Simulation summary

Calculations on B2 LuZn (space group Pm-3m) (-0.8% biaxial strain in the (001) plane) with GGA-PBEsol yield a volume per atom of 20.1 Å³ per atom. When unstrained LuZn (Pm-3m) is measured, the volume is 21.27 Å³/atom (diffraction). Calculations on orthorhombic AgCNS with PET-OMat-S (machine-learned potential) yield a volume per atom of 21.8 Å³ per atom. Experiment gives it a volume of 20.16 Å³/atom (diffraction). With rev-vdW-DF2, we obtain for monoclinic Hf<sub>2</sub>TiS<sub>4</sub>Se<sub>2</sub> (space group Cm) (+0.5% equibiaxial strain in (001)) a volume per atom of 22.1 Å³ per atom. Calculations on orthorhombic Ag<sub>2</sub>MgGeS<sub>2</sub>Se<sub>2</sub> (space group Fmm2) with SevenNet-0 (machine-learned potential) yield a volume per atom of 24.9 Å³ per atom. With SevenNet-0 (machine-learned potential), we obtain for orthorhombic MnFe<sub>5</sub>Ni<sub>6</sub> (space group Cmmm) a volume per atom of 11.3 Å³ per atom. With MACE-MPA-0 (machine-learned potential), we obtain for rock salt mercury(II) telluride (space group Fm-3m) a volume per atom of 29.5 Å³ per atom. Experiment gives HgTe (F-43m) a volume of 33.85 Å³/atom (diffraction). With HSE06 hybrid DFT, we obtain for stishovite (SiO2) (space group P42/mnm) a volume per atom of 7.8 Å³ per atom. When SiO2 (P42/mnm) is measured, the volume is 7.79 Å³/atom (diffraction). With PET-OMat-S (machine-learned potential), we obtain for tetragonal MnNi<sub>5</sub>Al<sub>4</sub> (space group P4/mmm) a volume per atom of 12.1 Å³ per atom.